| compound | symmetry | system | measured | theory | remark | result |
|---|---|---|---|---|---|---|
| Sr3VMn2O9 | R-3m | - | - | PBE+U | - | net magnetic moment μ 0.5 μ_B/atom |
| InGaSeTe | Fmmm | - | - | r²SCAN | - | E_f -0.5 eV per atom |
| CoWP | Pnma | uniaxial strain ε = +1% along [010] | - | WC | - | density of electronic states g(E) within roughly 0.4 eV on either side of the Fermi level 0.598 states/eV per atom |
| RuCo2Cu | C2/m | - | - | SevenNet-0 (machine-learned potential) | not the ground state; without LO-TO splitting | ω_max(Γ) 248 1/cm |
| GeC2O6 | C222 | - | - | r²SCAN | - | atomic volume 10 Å³ per atom |
| Fe3PdN | Pm-3m | on the lattice of Fe3NiN | - | revTPSS | - | density of electronic states g(E) within roughly 0.2 eV on either side of the Fermi level 0.736 states/eV per atom; spin polarization around the Fermi energy -58.60 %; max. atomic spin moment ms 2.490 Bohr magnetons |
| Ta2MoTiSi4 | Pmm2 | - | - | PET-OMAD-S (machine-learned potential) | - | E_f -0.4 eV per atom |
| LaScAl2O6 | Imm2 | - | - | PBEsol | - | mh* (harmonic average over directions) 1.070 m0 |
| L10 IrV | P4/mmm | - | volume 13.79 Å³/atom (diffraction) | PBE | - | atomic volume 14 Å³ per atom |
| C | Fd-3m | biaxial ε∥ = -1.5%, (001) plane | unstrained C (diamond, Fd-3m): smallest direct gap 7.02 eV (single crystal, 295 K, reflectance) | HSE06+D4 | - | theoretical minimum direct band gap 6.862 eV |
| Ba2Ru2N3F3 | Fmm2 | - | - | PBE | - | lattice parameter a 7.754 Å; unit-cell parameter c 7.257 Å; calculated density 4.888 g cm⁻³; mean nearest-neighbour (NN) spacing 2.230 Å |
| awaruite (Ni3Fe) | - | - | - | PBEsol | doubtful | Fermi velocity averaged over the Fermi surface 3.199 10⁵ m/s |
| ordered W0.5Mo0.5O3 | P4cc | biaxial ε∥ = -1%, (110) plane | - | PBEsol | doubtful | mh* (harmonic average over directions) 1.792 m0 |
| PdPtP | P-62m | - | - | PET-OMat-S (machine-learned potential) | - | atomic volume 15 Å³ per atom |
| CoNiAl2 | P4/mmm | biaxial ε∥ = +2%, (001) plane | - | PBEsol | doubtful | energy relative to the unstrained structure 1.802 meV per atom |
| FeNiBi2 | Cmmm | - | - | PBEsol | - | density of electronic states g(E) within roughly 0.4 eV on either side of the Fermi level 0.834 states/eV per atom; spin polarization around the Fermi energy -30.37 %; max. atomic spin moment ms 2.397 Bohr magnetons |